We ran PBEsol on Cu7Pb [Fm-3m] and found that its volume is 13.2 A^3/atom.

We ran PBEsol on CuSe2Tl [P-4m2] and found that its elastic constant C44 is 26.91 GPa, its Poisson's ratio (Voigt–Reuss–Hill average) is 0.351, its isotropic aggregate VP is 3.402 km/s, its S-wave velocity of the polycrystalline material is 1.631 km/s and its Debye characteristic temperature from elastic data is 186.2 K.

When Cd2GeN4Si [I-42m] ((001) in-plane biaxial strain of +1.5%) is calculated with r2SCAN, the hole effective mass (harmonic mean over directions) is 1.542 m_e, the elastic strain energy is 4.435 meV per atom and the average of the two in-plane principal stresses (tension taken as positive) is 3.911 GPa.

We ran WC on NiO3Sr [P63mc] ((11-20) in-plane biaxial strain of -2.25%) (remark: doubtful) and found that its average electron effective mass is 1.35 m_e.

We ran r2SCAN on CdNa2S4Si [I-42m] and found that its lowest optical phonon frequency at Γ (imaginary shown as negative) is 62.58 1/cm.

When In5Lu3 [Cmmm] is calculated with r2SCAN+SOC, the calculated VBM–CBM gap is 0.00 eV.

We ran PBEsol on Co2Fe2In [R-3m] and found that its formation energy is 0.08 eV per atom.

We ran HSE06 on Al6As5N [R3] and found that its volume is 20.0 A^3/atom.

When LiScTi2O6 [R3] is calculated with PBEsol, the volume is 10.3 A^3/atom.

We ran MACE-MPA-0 (machine-learned potential) on Ag3AuTi4Zn8 [I4/mmm] and found that its formation energy is -0.09 eV per atom.

We ran SG4 on AsMnMo [P-43m] and found that its density of states N(E) averaged over approximately EF ± 0.4 eV is 0.470 states/eV per atom.

When Cl6CoTi [R-3] (using the MnTiCl6 cell parameters) is calculated with SCAN, the magnetic moment per atom is 0.38 Bohr magnetons per atom.

We ran PBEsol on As2CsKSn2 [P3m1] and found that its average electron effective mass is 0.20 m_e.

When Sr2FeTaO6 [P4/mmm] (+3% biaxial strain in the (001) plane) is calculated with LAK (remark: doubtful: so small a gap may close between the k-points), the calculated VBM–CBM gap is 0.02 eV. Experimentally, Sr2FeTaO6 (alloy, Pnma) has a band gap of 2.08 eV (nanostructure, diffuse reflectance).

When HfScTi5Zr [Amm2] is calculated with PBEsol, the volume is 18.7 A^3/atom.

We ran PET-OMAD-S (machine-learned potential) on Cu4MgNb [F-43m] and found that its bulk modulus is 128 GPa.

When Fe4Ni2GaGe [P-4m2] is calculated with MACE-MPA-0 (machine-learned potential), the formation energy is -0.12 eV per atom.

When Cu2GeTe3 [Cc] is calculated with GAM, the density of states N(E) averaged over approximately EF ± 0.4 eV is 0.211 states/eV per atom.

We ran PET-OMAD-S (machine-learned potential) on Al4AsIn2PSb4 [Cm] (under +1.12% shear between [001] and [010]) and found that its elastic strain energy is 0.281 meV per atom and its shear component of the stress tensor is 0.279 GPa.

When C34H30N4S2 [P-1] is calculated with HSE06+D3(BJ), the calculated VBM–CBM gap is 0.81 eV.

When CuIn3Mn2 [P4/mmm] is calculated with PBEsol+DMFT, the maximum long-time d-shell magnetic moment in the paramagnetic phase is 3.533 μ_B and the max. d-shell μ_inst is 3.671 μ_B.

When K6H4ClF [C2/m] is calculated with r2SCAN (remark: doubtful), the hole effective mass (harmonic mean over directions) is 3.284 m_e.

We ran HSE06 on AgBaO4P [P-421m] and found that its onset of the high-absorption region (α ≥ 10/μm) is 6.771 eV, its reflectance at 589 nm is 5.379 %, its 589 nm refractive index is 1.604, its extinction coefficient k at 589 nm is 0.000, its 193 nm refractive index is 1.806 and its extinction coefficient k at 193 nm is 0.110.

When Cl5K2MoO [I4mm] is calculated with PBEsol, the volume is 25.1 A^3/atom. In the lab, Cl5K2MoO (Pnma) shows a volume of 25.21 Å³/atom (diffraction).